Simulation summary

## TiSnO4 (titanium tin oxide) (I-4m2)
mBEEF results
volume: 12.7 Å³/atom

## ZrSnO4 (zirconium tin oxide) (Cmmm), at 2 GPa
optB88-vdW results
volume: 12.7 Å³/atom

## W3RuCN (C2)
r2SCAN meta-GGA results
volume: 12.2 Å³/atom

## GaAl6P4As3 (R3m), +2% biaxial strain in the (11-20) plane
DFT (PBEsol) results
volume: 22.0 Å³/atom

## Ba2LaRuO6 (barium lanthanum ruthenium oxide) (R-3)
HSE06 hybrid DFT results
remark: not the ground state
volume: 15.5 Å³/atom
experimental value: Ba2LaRuO6 (P-1): volume = 15.59 Å³/atom (diffraction)

## L10 iron platinum, at 3 GPa
HSE06 hybrid DFT results
volume: 14.0 Å³/atom
experimental value: FePt (P4/mmm) at ambient pressure: volume = 13.80 Å³/atom (diffraction)

## LuBi3O4Br4 (I4mm)
r²SCAN+D3(BJ) results
volume: 20.6 Å³/atom

## In3Al2AsSb4 (R3m), -0.5% biaxial strain in the (0001) plane
BEEF-vdW results
volume: 32.8 Å³/atom

## Y4GaSi3 (yttrium gallium silicide) (Cm)
DFT (PBEsol) results
volume: 21.6 Å³/atom

## SrGeF6 (strontium hexafluorogermanate) (R-3m)
PET-MAD-S 1.6+D3(BJ) (machine-learned potential) results
volume: 12.3 Å³/atom

## ScZnAlO4 (R3m), -1.2% uniaxial strain along [0001]
DFT (PBEsol) results
volume: 10.7 Å³/atom

## α-CO (P213), at 1 GPa
PET-OMat-S+D3(BJ) (machine-learned potential) results
volume: 17.9 Å³/atom

## Cs2CaMgAs2 (cesium calcium magnesium arsenide) (P-4m2)
PET-OMat-S (machine-learned potential) results
volume: 34.8 Å³/atom

## Hf3TiCN3 (I4mm)
PET-OMat-S (machine-learned potential) results
volume: 11.5 Å³/atom

## TlSnSe3 (thallium tin selenide) (P-31m)
PBEsol+D3(BJ) results
volume: 26.1 Å³/atom

## PbZn2CdSe2Te2 (Cm)
DFT (PBEsol) results
volume: 27.1 Å³/atom

## NaLiCdTiO4 (I-4), -3% biaxial strain in the (001) plane
r2SCAN meta-GGA results
volume: 13.2 Å³/atom

## Tl2Se (thallium(I) selenide) (P-3m1)
r²SCAN+SOC results
volume: 32.5 Å³/atom

## Sb2Se2Te (R3m), -1% uniaxial strain along [0001]
DFT-LDA results
volume: 27.3 Å³/atom
experimental value: unstrained Sb2Se2Te (R3m): volume = 28.79 Å³/atom (diffraction)

## Zn5CdS4Te2 (Cm)
Stillinger-Weber (force field) results
volume: 23.5 Å³/atom

## In2Ga2PSb3 (R3m)
r2SCAN meta-GGA results
volume: 29.6 Å³/atom

## intermetallic YRhPdIn (F-43m)
HSE06 hybrid DFT results
volume: 18.6 Å³/atom

## BaZrN2 (barium zirconium nitride) (I-42d)
OFR2 results
volume: 19.0 Å³/atom

## RuO2 (P42/mnm), -1.5% biaxial strain in the (110) plane
HSE06 hybrid DFT results
volume: 10.0 Å³/atom
experimental value: unstrained RuO2 (P42/mnm): volume = 10.45 Å³/atom (diffraction)